| Compound | Space group | Case | Method | Remark | Calculated lowest direct bandgap [eV] | experiment |
|---|---|---|---|---|---|---|
| BiInSe₂Te | R3m | - | PBE+D3(BJ) | - | 1.101 | - |
| elemental selenium (Se) | P3₁21 | -1.6% biaxial strain in the (0001) plane | HSE06@PBE | - | 0.886 | unstrained Se (P3221): smallest direct gap = 1.95 eV (at an unstated temperature) |
| Ba₂ZrSnO₆ | P4/mmm | - | PBEsol | - | 2.175 | BaZr0.5Sn0.5O3 (alloy, Pm-3m): band gap = 4.2 eV (UV-vis diffuse reflectance at room temperature) |
| Pb₂HfTiO₆ | I4mm | at 7.5 GPa | HSE03 | - | 3.518 | - |
| InGaN₂ | Cm | +1.8% shear strain between [100] and [010] | GLLB-SC | - | 1.239 | In0.5Ga0.5N (alloy, wurtzite, P63mc): band gap = 1.75 eV (film, 295 K, optical absorption) |
| rock-salt barium monosulfide | - | -1% uniaxial strain along [110] | PW91 | - | 2.255 | unstrained BaS (NaCl type, Fm-3m): smallest direct gap = 3.94 eV (single crystal, 2 K, direct gap at X point) |
| SiGe | P3m1 | - | LDA | - | 0.299 | - |
| In₂Ga₂Se₃Te | P3m1 | - | HSE06 | - | 0.599 | - |
| LiAlW2O8 | P2 | -2.25% biaxial strain in the (100) plane | HSE06@PBE | - | 5.021 | - |
| alpha-Si3N4 | P31c | - | LDA | - | 4.661 | optical gap = 5.6 eV (powder, diffuse reflectance edge) |
| Pb₂TeS | Cm | - | B3LYP | - | 1.732 | - |
| Sr₂TiSnO₆ | P4/mmm | - | PBEsol | - | 2.347 | - |
| SnSi₆C₇ | R3m | -1% biaxial strain in the (11-20) plane | PBE | - | 2.304 | - |
| MgZnHf₂O₆ | R3 | -0.8% biaxial strain in the (0001) plane | PBEsol | - | 4.650 | - |
| tetragonal perovskite lead(II) titanate | - | -0.5% biaxial strain in the (001) plane | GW (G₀W₀@LDA) | - | 4.327 | - |
| HfSi₃O₈ | C2/m | - | GLLB-SC | - | 6.499 | - |
| defect chalcopyrite cadmium selenogallate | I-4 | -3% biaxial strain in the (001) plane, other dimensions held | LDA | - | 1.352 | unstrained CdGa2Se4 (I-4): smallest direct gap = 2.41 eV (optical absorption) |
| Ge₂SeTe | P2₁/m | - | r2SCAN+rVV10 | - | 0.703 | - |
| Ga₂BiSe₄ | P4/nnc | - | LDA | - | 1.821 | - |
| Hf₃SiO₈ | C2/m | +1% biaxial strain in the (010) plane | HSE06@PBE | - | 4.497 | - |
| YScO3 | Pnma | +4.5% biaxial strain in the (001) plane | MS2 | - | 4.625 | - |
| Li2SrGeS4 | I-42m | +0.8% biaxial strain in the (001) plane | LDA | - | 1.891 | unstrained Li2SrGeS4 (tetragonal, I-42m): band gap = 3.75 eV |
| Bi₃SbSe₃Te₃ | Cm | +3% biaxial strain in the (001) plane | LDA | doubtful: the gap is so narrow that the bands may be crossed or inverted | 0.035 | - |
| orthorhombic BeSiN2 | Pna21 | - | HSE06+D3(BJ) | - | 6.685 | - |